Simulation summary

Within DFT (LDA), $\mathrm{As_{N}}$ (4-fold site) in Ca$_{2}$VN$_{3}$ [Cmc2$_{1}$] (1 out of 18) is found to have a calculated largest E$_{g}$ near the Fermi energy of 1.712 eV and a calculated HOMO-LUMO energy gap ΔE$_{HL}$ of 1.712 eV.

Within DD-PBE0, Ga$_{5}$AlAs$_{2}$Sb$_{4}$ [Pmm2] is found to have a calculated largest E$_{g}$ near the Fermi energy of 0.511 eV and a calculated HOMO-LUMO energy gap ΔE$_{HL}$ of 0.511 eV.

$\mathrm{O_{i}}$[0] in NaAuO$_{2}$ [P2$_{1}$/m] (periodic cell with 32 atoms) was studied in HSE06@PBE, where its calculated largest E$_{g}$ near the Fermi energy equals 2.991 eV and its calculated HOMO-LUMO energy gap ΔE$_{HL}$ equals 2.991 eV.

Within DFT-r2SCAN, SnGe5SSe5 [Pm] is found to have a calculated largest E$_{g}$ near the Fermi energy of 0.240 eV and a calculated HOMO-LUMO energy gap ΔE$_{HL}$ of 0.240 eV.

LaCu3S3 [R-3] was studied in DFT-HSE06, where its calculated largest E$_{g}$ near the Fermi energy equals 2.203 eV and its calculated HOMO-LUMO energy gap ΔE$_{HL}$ equals 2.203 eV.

Within DFT (LDA), Zn substituting for B (4-fold site) in KB3H8 [P21/m] (16.7% Zn) is found to have a calculated largest E$_{g}$ near the Fermi energy of 3.626 eV and a calculated HOMO-LUMO energy gap ΔE$_{HL}$ of 0.349 eV.

Within B3LYP, $\mathrm{v_{Se}}$[0] in Sn$_{2}$Ge$_{2}$SeTe$_{3}$ [R3m] (periodic cell with 32 atoms) (remark: doubtful) is found to have a calculated largest E$_{g}$ near the Fermi energy of 0.470 eV and a calculated HOMO-LUMO energy gap ΔE$_{HL}$ of 0.470 eV.

Within DFT-PBEsol, $\mathrm{v_{Sc}}$[0] in RbScCr$_{2}$O$_{8}$ [C2/m] (periodic cell with 48 atoms) (remark: doubtful: the cell, or its vacuum, may be too small for this result) is found to have a calculated largest E$_{g}$ near the Fermi energy of 1.542 eV and a calculated HOMO-LUMO energy gap ΔE$_{HL}$ of 0.075 eV.

Within r2SCANh, Bi substituting for Sb in Ga4GeSb2Te [I-42m] (1 in 10) is found to have a calculated largest E$_{g}$ near the Fermi energy of 0.938 eV and a calculated HOMO-LUMO energy gap ΔE$_{HL}$ of 0.938 eV.

Within PBEsol0, Cu3Nb2O8 [P-1] (remark: not the ground state; doubtful) is found to have a calculated largest E$_{g}$ near the Fermi energy of 3.511 eV. Experiment gives Cu3Nb2O8 (P-1) a band gap of 2.5 eV (film, 145 nm, 295 K, UV-vis absorption edge).

Within DFT-HSE06, SrCa4O5 [C2/m] is found to have a calculated largest E$_{g}$ near the Fermi energy of 5.166 eV and a calculated HOMO-LUMO energy gap ΔE$_{HL}$ of 5.166 eV.

$\mathrm{v_{S}}$[0] (site 1 of 3) in Cs$_{2}$Y$_{2}$S$_{3}$Te [P3m1] (periodic cell with 32 atoms) was studied in HSE12, where its calculated largest E$_{g}$ near the Fermi energy equals 1.082 eV, its calculated HOMO-LUMO energy gap ΔE$_{HL}$ equals 0.591 eV, its M$_{tot}$ per cell equals 0.000 μB and its largest local spin magnetic moment μ$_{spin}$ equals 0.000 μB.

Within DFT-PBEsol, I substituting for Se in MgAl2Se4 [I-4] (1 in 20) is found to have a calculated largest E$_{g}$ near the Fermi energy of 2.505 eV and a calculated HOMO-LUMO energy gap ΔE$_{HL}$ of 0.000 eV.

Within AM05, $\mathrm{Sc_{In}}$[0] in Sc$_{2}$InN$_{3}$ [Pmmm] (periodic cell with 48 atoms) is found to have a calculated largest E$_{g}$ near the Fermi energy of 0.723 eV and a calculated HOMO-LUMO energy gap ΔE$_{HL}$ of 0.723 eV.

Within DFT-HSE06, CsRbAg$_{2}$ZrTe$_{4}$ [P2] is found to have a calculated largest E$_{g}$ near the Fermi energy of 2.100 eV and a calculated HOMO-LUMO energy gap ΔE$_{HL}$ of 2.100 eV.

$\mathrm{Ge_{P}}$ (site 2 of 2) in Al$_{7}$P$_{4}$As$_{3}$ [R3] (1 out of 12) was studied in DFT-PBEsol, where its calculated largest E$_{g}$ near the Fermi energy equals 1.129 eV and its calculated HOMO-LUMO energy gap ΔE$_{HL}$ equals 0.000 eV.

Within DFT-r2SCAN, Cd5HgS6 [P2] is found to have a calculated largest E$_{g}$ near the Fermi energy of 1.197 eV and a calculated HOMO-LUMO energy gap ΔE$_{HL}$ of 1.197 eV.

Within DFT-HSE06, $\mathrm{v_{Se}}$[0] (site 3 of 3) in Mg$_{4}$Zn$_{4}$S$_{5}$Se$_{3}$ [P3m1] (periodic cell with 48 atoms) is found to have a calculated largest E$_{g}$ near the Fermi energy of 2.325 eV and a calculated HOMO-LUMO energy gap ΔE$_{HL}$ of 2.325 eV.

Within DD-PBE0, W substituting for Fe (site 1 of 2) in FeSi2 [Cmce] (12.5% W) is found to have a calculated largest E$_{g}$ near the Fermi energy of 0.463 eV and a calculated HOMO-LUMO energy gap ΔE$_{HL}$ of 0.463 eV. Experimentally, undoped FeSi2 (β, Cmce) has a band gap of 0.85 eV (direct, approximate).

Within DD-PBE0, SrGeF$_{6}$ [R-3] is found to have a calculated largest E$_{g}$ near the Fermi energy of 12.81 eV and a calculated HOMO-LUMO energy gap ΔE$_{HL}$ of 12.81 eV.

$\mathrm{Br_{I}}$ (site 3 of 3) in NbOI$_{3}$ [C2] (doped with 8.33% bromine) was studied in r2SCAN+rVV10, where its calculated largest E$_{g}$ near the Fermi energy equals 1.022 eV and its calculated HOMO-LUMO energy gap ΔE$_{HL}$ equals 1.022 eV.

Within r2SCANh, Ni2GeO4 [Fd-3m] is found to have a calculated largest E$_{g}$ near the Fermi energy of 3.435 eV, a calculated HOMO-LUMO energy gap ΔE$_{HL}$ of 3.435 eV and a largest local spin magnetic moment μ$_{spin}$ of 1.722 μB. Measurements on Ni2GeO4 (Fd-3m) find an ordered moment of 2.2 μB (cubic, for Ni, 4.2 K).

Within DFT-r2SCAN, GeSi2 [Pmna] (remark: doubtful) is found to have a calculated largest E$_{g}$ near the Fermi energy of 0.650 eV and a calculated HOMO-LUMO energy gap ΔE$_{HL}$ of 0.650 eV.

In$_{3}$NPAs [Cm] was studied in DFT-HSE06, where its calculated largest E$_{g}$ near the Fermi energy equals 0.249 eV and its calculated HOMO-LUMO energy gap ΔE$_{HL}$ equals 0.249 eV.

$\mathrm{Hf_{Ti}}$ in geikielite (MgTiO$_{3}$) (doped with 7.14% hafnium) was studied in HISS, where its calculated largest E$_{g}$ near the Fermi energy equals 6.219 eV and its calculated HOMO-LUMO energy gap ΔE$_{HL}$ equals 6.219 eV. When undoped MgTiO3 (R-3) is measured, the band gap is 3.7 eV (298 K).

$\mathrm{Mg_{Zn}}$[0] (site 2 of 5) in Mg$_{2}$CdZn$_{5}$O$_{8}$ [R3m] (periodic cell with 48 atoms) was studied in BEEF-vdW, where its calculated largest E$_{g}$ near the Fermi energy equals 0.585 eV and its calculated HOMO-LUMO energy gap ΔE$_{HL}$ equals 0.585 eV.

Within evGW0@PBEsol, $\mathrm{v_{S}}$[0] (site 1 of 2) in Cd$_{5}$S$_{2}$SeTe$_{2}$ [Cm] (periodic cell with 30 atoms) is found to have a calculated largest E$_{g}$ near the Fermi energy of 1.633 eV and a calculated HOMO-LUMO energy gap ΔE$_{HL}$ of 1.633 eV.

Within DFT-PBEsol, MgHgSi$_{2}$P$_{4}$ [I-4] is found to have a calculated largest E$_{g}$ near the Fermi energy of 1.417 eV and a calculated HOMO-LUMO energy gap ΔE$_{HL}$ of 1.417 eV.

Within HISS, $\mathrm{S_{Br}}$ (site 1 of 4) in MoBr$_{3}$ [Pmmn] (1 out of 24) is found to have a calculated largest E$_{g}$ near the Fermi energy of 2.260 eV, a calculated HOMO-LUMO energy gap ΔE$_{HL}$ of 2.260 eV, a M$_{tot}$ per cell of 1 μB and a largest local spin magnetic moment μ$_{spin}$ of 2.274 μB.

Within DFT-r2SCAN, Gd substituting for Y in scheelite-type YVO4 [I41/a] (1 in 4) is found to have a calculated largest E$_{g}$ near the Fermi energy of 3.180 eV and a calculated HOMO-LUMO energy gap ΔE$_{HL}$ of 3.180 eV. When YVO4 (I41/amd) is measured, the optical gap is 3.78 eV (at an unstated temperature, by optical absorption, on a single crystal).

Within DFT-HSE06, $\mathrm{Ga_{Hg}}$ (next to 3 S and 1 Te) in Cd$_{2}$Hg$_{2}$S$_{3}$Te [Pm] (1 out of 8) is found to have a calculated largest E$_{g}$ near the Fermi energy of 0.371 eV and a calculated HOMO-LUMO energy gap ΔE$_{HL}$ of 0.000 eV.

A neutral B-on-P antisite (site 2 of 2) in B2NP [R3m] (32-atom cell) was studied in DFT-HSE06, where its calculated largest E$_{g}$ near the Fermi energy equals 0.609 eV and its calculated HOMO-LUMO energy gap ΔE$_{HL}$ equals 0.000 eV.